First-principles data

## iron boride Fe3B2 in P4/mbm, No. 127
r2SCAN+DMFT at 600 K with a fixed double counting results
magnetic-ion contribution to the states at the poorer edge of the DMFT gap (0 if there is no gap or a wide band sets it): 0.00 %
mean long-time local moment on iron in dynamical mean-field theory: 1.05 Bohr magnetons

## NaCaBe2(BO3)2F in Cc, No. 9
r2SCAN meta-GGA results
bulk modulus: 80 GPa

## Sc4TeS3 in Cmmm, No. 65, without spin polarization
r2SCAN meta-GGA results
computed band gap E_g: 0.00 eV

## copper cadmium aluminum sulfide CuCdAlS3 in C2221, No. 20
r2SCAN meta-GGA results
formation energy per atom: -0.90 eV per atom

## Li2MnGeO4 in Pmn21, No. 31
PBEsol+DMFT at 600 K, paramagnetic results
largest instantaneous local magnetic moment along one axis from DMFT: 4.85 Bohr magnetons
largest long-time local moment (z component, paramagnetic DMFT): 4.84 Bohr magnetons
charge gap of the paramagnetic DMFT solution: 3.9 eV

## 6H-BaFeO3 in P63/mmc, No. 194
r2SCAN+U results
remark: the magnetic order is undecided
largest site-resolved magnetic moment: 3.80 Bohr magnetons
J_s: 0.00 T
magnitude of the spin polarization at the Fermi level: 0.00 %
energy by which FM order is favored over the best competing order: -7 meV per magnetic atom
experimental value: BaFeO3 (cubic perovskite, Pm-3m): saturation moment per atom = 0.7 μB (powder, in a saturating field, magnetisation)

## Hf2CS MAX phase in P63/mmc, No. 194
r2SCAN meta-GGA results
magnetic moment per atom: 0.00 μB/atom

## RaSbO2I in Cmcm
r2SCAN+rVV10 results
magnetic moment per atom: 0.00 μB/atom

## Ag4TeSe2 in C2/m, No. 12
r2SCAN meta-GGA results
shear modulus G: 12 GPa
Young's modulus: 32 GPa

## strontium nitride bromide (Sr2NBr) in R-3m, No. 166
HSE06 hybrid DFT results
computed E_g^dir: 2.94 eV

## cobalt copper germanide Co2CuGe2 in Pmma, No. 51
r2SCAN meta-GGA results
mean atomic volume: 12.6 Å³ per atom

## calcium indium phosphide CaIn2P2 in P63/mmc, No. 194
r2SCAN+rVV10 results
mean atomic volume: 24.5 Å³ per atom
experimental value: volume = 24.39 Å³/atom (90 K, diffraction)